crystal	space group	system	functional	bulk modulus [GPa]	experimental value
Al<sub>3</sub>CuIr	P3m1	-	DFT-r2SCAN	145	-
AgSr	P4/mmm	-	PET-OMAD-S (machine-learned potential)	31	-
Al<sub>3</sub>RhCo	P3m1	-	DFT-r2SCAN	155	-
MoSi2-type Hf2Cu	I4/mmm	-	DFT-PBEsol	131	-
NbRuAl2	I-4m2	-	DFT-PBEsol	181	-
Si<sub>3</sub>C	P-4m2	-	DFT-PBEsol	128	-
hexagonal close-packed Al	-	-	DFT-PBEsol	78	Al (Fm-3m): bulk modulus 76 GPa (polycrystal, average value)
defect chalcopyrite Ga<sub>2</sub>CdS<sub>4</sub>	-	-	DFT-PBEsol	41	-
half-Heusler BiCuMg	F-43m	-	PET-OMAD-S (machine-learned potential)	59	-
α-AlH<sub>3</sub>	-	+0.75% biaxial strain in the (0001) plane	DFT-PBEsol	35	unstrained AlH3 (R-3c): bulk modulus 47.9 GPa (298 K, DAC XRD compression)
TaP	I4<sub>1</sub>md	at 8 GPa	DFT-PBEsol	252	TaP (I41md) at ambient pressure: bulk modulus 225 GPa (synchrotron XRD in a diamond anvil cell)
rock-salt NaBr	Fm-3m	-	DFT-PBEsol	22	bulk modulus 19.6 GPa (adiabatic)
FeSeS	Pmn2<sub>1</sub>	-	DFT-PBEsol	154	-
GaInN<sub>2</sub>	P3m1	-	DFT-PBEsol	156	-
Co<sub>6</sub>WTa	P-6m2	-	DFT-PBEsol	295	-
antifluorite Na<sub>2</sub>Se	-	+3% biaxial strain in the (001) plane	DFT-PBEsol	21	-
BGa2AlN4	P-42m	-	DFT-PBEsol	226	-
rock-salt SnSb	Fm-3m	-	PBE+rVV10L	55	-
TiTaW2	P4/mmm	-	EAM (force field)	219	-
ZnGeN<sub>2</sub>	R-3m	-1.2% biaxial strain in the (0001) plane	DFT-PBEsol	236	-
AlIn<sub>2</sub>PAs<sub>2</sub>	I-4m2	-	PET-OMAD-S (machine-learned potential)	62	-
alpha-CsCl	Pm-3m	at 1.5 GPa	DFT-PBEsol	26	CsCl (CsCl type, Pm-3m) at ambient pressure: bulk modulus 18.2 GPa
SnGaSrH	P3m1	-	DFT-PBEsol	44	-
rock-salt CaO	Fm-3m	at 4 GPa	DFT-PBEsol	133	CaO (NaCl type, Fm-3m) at ambient pressure: bulk modulus 110 GPa
rock-salt PbTe	Fm-3m	-	DFT (LDA)	49	bulk modulus 38.9 GPa (NaCl-type, 298 K, X-ray diffraction)
Cu<sub>6</sub>RhIr	P-6m2	-	MACE-MPA-0 (machine-learned potential)	157	-
zinc-blende AlP	F-43m	+2.4% shear strain between [110] and [001]	DFT-PBEsol	87	unstrained AlP (F-43m): bulk modulus 95 GPa
AlAu<sub>2</sub>Ti	Fm-3m	-	DFT-PBEsol	157	-
TiZrMoN<sub>3</sub>	I4mm	-	SevenNet-0 (machine-learned potential)	238	-
Ba<sub>4</sub>S<sub>3</sub>O	Pm-3m	-	DFT (LDA)	54	-
InBN<sub>2</sub>	P-4m2	-	PET-OMat-S (machine-learned potential)	198	-
KI	Fm-3m	at 3 GPa	DFT-PBE	24	KI (rocksalt, Fm-3m) at ambient pressure: bulk modulus 11.7 GPa (293 K)